crystal; space group; system; expt.; method; result
Sr2CuPbTe4; P2/m; -; -; r2SCAN meta-GGA; lowest zone-centre optic mode frequency (negative when imaginary) 16.13 cm⁻¹
tetragonal TaNbCu3Al3; P4mm; biaxially strained by +1.5% in the (001) plane; -; r2SCAN meta-GGA; lowest zone-centre optic mode frequency (negative when imaginary) 112.9 cm⁻¹
cubic HfMnCoRh; F-43m; -; -; PET-OMat-S (machine-learned potential); lowest zone-centre optic mode frequency (negative when imaginary) 164.4 cm⁻¹
hexagonal N; P63/mmc; at a pressure of 0.5 GPa; -; MACE-MPA-0+D3(BJ) (machine-learned potential); lowest zone-centre optic mode frequency (negative when imaginary) -70.62 cm⁻¹
ceria (CeO2); Fm-3m; under +3% shear between [001] and [110]; "unstrained CeO2 (Fm-3m): electronic permittivity = 5.31 (single crystal, transmissivity and reflectivity); unstrained CeO2 (fluorite, Fm-3m): refractive index = 2.2 (infrared)"; DFT (PBEsol); "lowest zone-centre optic mode frequency (negative when imaginary) 272.6 cm⁻¹; ⟨ε∞⟩ 7.803; direction-averaged n(0) 2.793"
tetragonal TiPd2; I4/mmm; uniaxial strain ε = +2% along [100]; -; DFT (PBEsol); lowest zone-centre optic mode frequency (negative when imaginary) 139.3 cm⁻¹
tetragonal NaAgGa2S4; I-4; -; -; PBEsol+D3; lowest zone-centre optic mode frequency (negative when imaginary) 44.87 cm⁻¹
B1 CdSe; -; biaxially strained by +2.4% in the (110) plane, cell otherwise fixed; -; HSE06 hybrid DFT; lowest zone-centre optic mode frequency (negative when imaginary) 32.49 cm⁻¹
cubic CoN; F-43m; uniaxial strain ε = -3% along [110]; -; DFT-LDA; lowest zone-centre optic mode frequency (negative when imaginary) 656.0 cm⁻¹
rhombohedral Sr2PdCu; R3m; biaxially strained by -2% in the (11-20) plane; -; CHGNet 0.3.0 (machine-learned potential); lowest zone-centre optic mode frequency (negative when imaginary) 48.93 cm⁻¹
tetragonal ZrCuGa2; P4/mmm; at a pressure of 1.5 GPa; -; r2SCAN meta-GGA; lowest zone-centre optic mode frequency (negative when imaginary) 92.63 cm⁻¹
orthorhombic In3AlAsSb3; Amm2; -; -; r2SCAN meta-GGA; lowest zone-centre optic mode frequency (negative when imaginary) 36.65 cm⁻¹